DFT results

As measured, Ag2FeSnS4 (I-42m) has a formation enthalpy of -330.2 kJ/mol (298 K, solid-state EMF). We ran r2SCAN on stannite-type Ag2FeSnS4 and found that its formation energy per atom is -0.38 eV atom⁻¹.
We ran r2SCAN on a statistically disordered mixed crystal of W0.25Ta0.75 (space group Im-3m) and found that its formation energy per atom is -0.04 eV atom⁻¹.
We ran r²SCAN+rVV10 on GaRhCl6 (space group C2) and found that its formation energy per atom is -1.17 eV atom⁻¹.
When a statistically disordered mixed crystal of ZnS0.255Se0.745 (space group F-43m) is calculated with r2SCAN, the formation energy per atom is -0.88 eV atom⁻¹.
We ran r2SCAN on a statistically disordered mixed crystal of V0.5Ti1.5AlC (space group P6_3/mmc) and found that its formation energy per atom is -0.74 eV atom⁻¹.
We ran r2SCAN on a statistically disordered mixed crystal of TiVGeC (space group P6_3/mmc) and found that its formation energy per atom is -0.70 eV atom⁻¹.
When a statistically disordered mixed crystal of Ag1.083Cu1.917AsS4 (space group Pmn2_1) is calculated with r2SCAN, the formation energy per atom is -0.22 eV atom⁻¹.
We ran r2SCAN on a random alloy of Y0.933Ni0.067N (space group Fm-3m) and found that its formation energy per atom is -1.74 eV atom⁻¹.
We ran r2SCAN on a random alloy of RuSi0.233Hf0.767 (space group Pm-3m) and found that its formation energy per atom is -0.80 eV atom⁻¹.
When a random alloy of Gd0.625Y0.375VO4 (space group I41/amd) is calculated with r2SCAN, the formation energy per atom is -3.27 eV atom⁻¹.
When Cd3GeCl8 (space group R-3m) is calculated with r²SCAN+rVV10, the formation energy per atom is -1.29 eV atom⁻¹.
When Bi4O3(BO3)2 (space group P21/c) is calculated with r2SCAN, the formation energy per atom is -1.76 eV atom⁻¹.
We ran r²SCAN+rVV10 on SnMoO2 (space group C2/m) and found that its formation energy per atom is -1.38 eV atom⁻¹.
We ran r2SCAN on EuCuOSe (space group P4/nmm) and found that its formation energy per atom is -1.85 eV atom⁻¹.
When Ca3MnBr8 (space group R-3m) is calculated with r²SCAN+U+rVV10, the formation energy per atom is -2.03 eV atom⁻¹.
As measured, ScIr2 (Fd-3m) has a formation enthalpy of -199 kJ/mol (by direct synthesis calorimetry). We ran r2SCAN on C15 ScIr2 (space group Fd-3m) and found that its formation energy per atom is -0.81 eV atom⁻¹.
When a statistically disordered mixed crystal of Sr0.257Pb0.743Te (space group Fm-3m) is calculated with r²SCAN+rVV10, the formation energy per atom is -0.88 eV atom⁻¹.
We ran r²SCAN+rVV10 on a statistically disordered mixed crystal of Cu2GeTe0.733S2.267 (space group Imm2) and found that its formation energy per atom is -0.30 eV atom⁻¹.
We ran r²SCAN+rVV10 on a statistically disordered mixed crystal of Ca2.25Sr0.75SiO (space group Pnma) and found that its formation energy per atom is -1.62 eV atom⁻¹.
We ran r2SCAN on Sc12Ni6Ge (space group Im-3) and found that its formation energy per atom is -0.41 eV atom⁻¹.
We ran r2SCAN on a random alloy of ScS0.5P0.5 (space group Fm-3m) and found that its formation energy per atom is -1.96 eV atom⁻¹.
When ordered CuInTe1.5S0.5 (space group C2) is calculated with r²SCAN+rVV10, the formation energy per atom is -0.39 eV atom⁻¹.
We ran r2SCAN on NiCo5S8 (space group F-43m) and found that its formation energy per atom is -0.53 eV atom⁻¹.
When a statistically disordered mixed crystal of Mg0.8Ni0.2Au2F8 (space group P2_1/c) is calculated with r²SCAN+U, the formation energy per atom is -1.85 eV atom⁻¹.